Calculated properties

Task: estimate the PBE result for the (010) facet of platinum nickel silicide PtNiSi2 [Pmc21] (thickness t = 17.6 Å).
Answer: WF 4.70 eV

Q: What does WC give for Sn2GeSeTe2 [P3m1] (remark: doubtful: it includes the strain energy of another functional's geometry)?
A: The E_f is -0.29 eV atom⁻¹.

Task: estimate the PBE result for the (11-20) surface of PtCoO2 [R-3m] (7.1 Å film).
Answer: mean nearest-neighbor separation 1.909 angstrom, slab thickness d between the centres of the outermost atoms 5.673 angstrom and minimum atomic pair distance r_min 1.862 angstrom

Q: What does PBEsol give for the rubidium silver antimonide Rb2AgSb [Cmcm]?
A: The lattice parameter along the a axis is 10.91 angstrom, the unit-cell edge length b is 8.328 angstrom and the c is 6.444 angstrom.

Task: estimate the HSE06@PBE result for the sodium indium sulfide NaInS2 [R-3m].
Answer: theoretical min. direct gap 3.007 eV

Task: estimate the PBE result for the (11-20) facet of cesium rubidium hydride CsRbH2 [R-3m] (thickness t = 8.8 Å).
Answer: electron affinity χ 0.92 eV

Task: estimate the r2SCAN result for AlSc2N3 [Immm].
Answer: theoretical widest band gap in the vicinity of the Fermi level 0.915 eV and theoretical energy gap between occupied and unoccupied states 0.915 eV

Q: What does Stillinger-Weber (force field) give for Zn2Cd2S3Te [P3m1]?
A: The lowest q = 0 optical phonon frequency ν_opt (minus sign if imaginary) is 48.97 cm⁻¹.

Task: estimate the r2SCAN result for Mg2PbS3O12 [P63/m].
Answer: V/N 12.8 Å3/atom

Q: What does PBEsol give for the (110) facet of titanium tantalum silicide TiTaSi4 [F222] (thickness t = 8.3 Å)?
A: The WF is 4.29 eV.

Q: What does SevenNet-0 (machine-learned potential) give for the magnesium hafnium oxide MgHf2O5 [Cmcm]?
A: The E_f is -3.36 eV atom⁻¹.

Q: What does PBE give for the (100) surface of InSn [C2/m] (10.8 Å film)?
A: The theoretical energy gap is 0.00 eV.
Measurements on bulk InSn (phase not stated) find a band gap of 0 eV (a metal, no gap).

Task: estimate the GFN1-xTB (tight binding) result for wurtzite BP [P63mc].
Answer: V/N 12.0 Å3/atom
In the lab, BP (F-43m) shows a volume of 11.77 Å³/atom (diffraction).

Q: What does PBE+D3(BJ) give for 1T'-MoTe2?
A: The V/N is 24.3 Å3/atom.
Measurements on MoTe2 (P63/mmc) find a volume of 24.96 Å³/atom (diffraction).

Q: What does WC give for the (11-20) facet of HgCd2S2Se [P3m1] (thickness t = 8.6 Å) (remark: doubtful: it includes the strain energy of another functional's geometry)?
A: The surface energy γ is 0.30 J/m^2.

Task: estimate the vdW-DF2 result for SnGeBi4Te8 [Cm] (remark: doubtful: the gap is so narrow that the bands may be inverted).
Answer: directional harmonic mean hole mass ⟨1/m_h*⟩⁻¹ 0.256 m0

Task: estimate the MACE-MPA-0 (machine-learned potential) result for the calcium cadmium antimonide CaCd2Sb2 [P-3m1].
Answer: V/N 29.7 Å3/atom
Experiment gives it a volume of 28.44 Å³/atom (diffraction).

Task: estimate the PBEsol result for the Ru-Co-Ni compound RuCo3Ni2 [Pmmm].
Answer: average DOS within approximately ±0.2 eV of the Fermi level 1.313 states/eV per atom, electron spin polarization in an energy window around E_F -30.79 %, arithmetic mean of the Voigt and Reuss shear moduli 108.2 GPa, VRH-averaged elastic modulus E 282.7 GPa, maximum local spin moment 1.639 μ_B and isotropic Poisson ratio (VRH) 0.306

Q: What does PBE0 give for SnPbSe2 [P4/mmm]?
A: The theoretical energy gap is 0.55 eV.

Task: estimate the HSE06@PBE result for a 2D form of BiSbSeTe2 [R3m] (N = 3 layers) (remark: doubtful).
Answer: electron affinity χ 4.33 eV

Q: What does PBEsol+D3 give for a 2D form of thallium gallium sulfide TlGaS2 [P3m1] (N = 4 layers) (remark: doubtful)?
A: The WF is 6.45 eV.

Q: What does PBEsol give for a neutral Al vacancy (site 1 of 2) in aluminum tantalum niobium oxide Al2TaNbO8 [Cm] (calculated in a cell of 36 atoms)?
A: The maximum local spin moment is 0.449 μ_B.

Q: What does PET-OMAD-S+D3(BJ) (machine-learned potential) give for the lithium gallium selenide LiGaSe2 [R3m]?
A: The lowest q = 0 optical phonon frequency ν_opt (minus sign if imaginary) is 46.96 cm⁻¹.

Q: What does PBEsol give for the (11-20) surface of CoPd [P-6m2] (7.9 Å film)?
A: The magnetic moment per atom is 1.14 μB/atom.

Q: What does LDA give for Zn substituting for Al in Ti2AlN [P63/mmc] (12.5% Zn)?
A: The average DOS within approximately ±0.4 eV of the Fermi level is 0.435 states/eV per atom.

Q: What does PBE+D3(BJ) give for a sheet of CrMn3O8 [R-3m] (2 layers)?
A: The cleavage energy is 0.28 J/m^2.

Task: estimate the MACE-MPA-0 (machine-learned potential) result for Si5C3Ge2 [I-4m2] (remark: doubtful: it relaxed to a cell whose proportions differ from the given one's by over 8%).
Answer: K_0 132 GPa

Q: What does PBE give for the (11-20) surface of RuNiSi4 [R-3m] (7.7 Å film) (remark: doubtful)?
A: The average DOS within approximately ±0.2 eV of the Fermi level is 0.396 states/eV per atom.

Task: estimate the PBEsol result for substitutional S on the P site in orthorhombic RuZrP (on 1 of 8 sublattice sites).
Answer: substitutional energy 0.62 eV

Q: What does PET-OMat-S (machine-learned potential) give for a neutral Sn vacancy in Sn2SeTe [R-3m] (28-atom supercell, referenced to the pure elements)?
A: The energy of formation is 0.48 eV.

Task: estimate the MACE-MPA-0+D3(BJ) (machine-learned potential) result for Cd4TeSSe2 [Cm].
Answer: V/N 29.5 Å3/atom

Task: estimate the PBEsol result for the (111) facet of fluorite-type NiSi2 (thickness t = 12.4 Å).
Answer: WF 4.59 eV
In experiments on NiSi2 (Fm-3m), the work function is 5.03 eV.